{"compound": "NaBeAs", "space_group": "F-43m", "method": "mBJ", "theoretical minimum direct energy gap [eV]": 2.763}
{"compound": "Ga₆NSb₅", "space_group": "Cm, no. 8", "method": "r²SCAN", "volume per atom [Å3/atom]": 25.4}
{"compound": "MoNi", "space_group": "P4/mmm, no. 123", "system": "+1.6% biaxial strain in the (001) plane", "method": "r²SCAN", "electronic density of states near the Fermi level (within about 0.2 eV) [states/eV per atom]": 0.956, "average electron speed at the Fermi level [10⁵ m/s]": 4.064, "strain energy [meV atom⁻¹]": 6.431, "average in-plane stress (σ_xx + σ_yy)/2 (tensile > 0) [GPa]": 5.510}
{"compound": "AgCrS₂", "space_group": "C2/m, no. 12", "system": "-1.2% biaxial strain in the (001) plane", "method": "MACE-MPA-0 (machine-learned potential)", "remark": "doubtful", "strain energy [meV atom⁻¹]": 2.382, "average in-plane stress (σ_xx + σ_yy)/2 (tensile > 0) [GPa]": -1.564}
{"compound": "ordered Sc₀.₅Ga₀.₅N", "space_group": "R-3m, no. 166", "method": "GGA-PBE", "static dielectric constant κ": 53.0}
{"compound": "MoC", "space_group": "F-43m, no. 216", "system": "on the lattice of TaC", "method": "PET-MAD-S 1.6 (machine-learned potential)", "remark": "without LO-TO splitting", "ω_max(Γ) [cm-1]": 441}
{"compound": "IrAgCdSn", "space_group": "P2₁, no. 4", "system": "+1.6% biaxial strain in the (100) plane", "method": "revPBE", "electronic density of states near the Fermi level (within about 0.2 eV) [states/eV per atom]": 0.235}
{"compound": "In₃GaAl₂N₆", "space_group": "P3m1, no. 156", "method": "GGA-PBEsol", "volume per atom [Å3/atom]": 13.1}
{"compound": "Zn₂HfSnO₆", "space_group": "R3, no. 146", "system": "at 16 GPa", "method": "GGA-PBEsol", "directionally averaged hole effective mass (harmonic mean) [m₀]": 2.845}
{"compound": "ZrFeH₂", "space_group": "Cmmm, no. 65", "method": "MACE-MPA-0 (machine-learned potential)", "bulk modulus [GPa]": 167}
{"compound": "Nb₇V", "space_group": "P2/m, no. 10", "system": "+1.6% uniaxial strain along [010]", "method": "GGA-PBEsol", "theoretical energy gap [eV]": 0.00}
{"compound": "B1 InN", "system": "on the lattice of HfN", "method": "GGA-PBE", "theoretical minimum direct energy gap [eV]": 1.622, "measured": "unstrained InN (P63mc): band gap = 0.7 eV (photoluminescence)"}